Compound & Symmetry & Case & experiment & Method & Remark & Result \\
\hline
AgLiNb2O6 & R3 & on the lattice of NaLiNb2O6 & - & optB88-vdW & doubtful & hole effective mass (harmonic mean over directions) 2.020 m_e \\
CdCoCr$_4$O$_8$ & F$\bar{4}$3m & - & - & PBEsol & not the ground state & atomic volume 10.8 Å3/atom \\
GaO$_4$P & I$\bar{4}$ & uniaxially strained by +3.6% along [110] & unstrained GaO4P (P3121): band gap 7.1 eV & PBEsol & - & calculated E$_g$ 4.78 eV \\
Zn2SnGeO6 & R3 & +3% biaxial strain in the (0001) plane & - & HSE06@PBE & - & calculated minimum direct band gap 2.575 eV \\
tetragonal LaO$_4$V & I4$_1$/amd & +1% biaxial strain parallel to (100) & unstrained LaO4V (P21/c): volume 13.90 Å³/atom (293 K, diffraction) & LDA & - & atomic volume 14.9 Å3/atom \\
FePt$_6$Si & P4/mmm & - & - & MACE-MPA-0 (machine-learned potential) & - & formation enthalpy -0.27 eV/atom \\
ThRu2Ge2 & I4/mmm & +1.6% uniaxial strain along [110] & - & r2SCAN & - & wavenumber of the lowest-lying optical phonon at the Brillouin zone centre (negative if imaginary) 87.34 cm⁻¹ \\
AlC$_4$SiTa$_6$ & P$\bar{6}$m2 & - & - & r2SCAN & doubtful: it includes the strain energy of another functional's geometry & formation enthalpy -0.63 eV/atom \\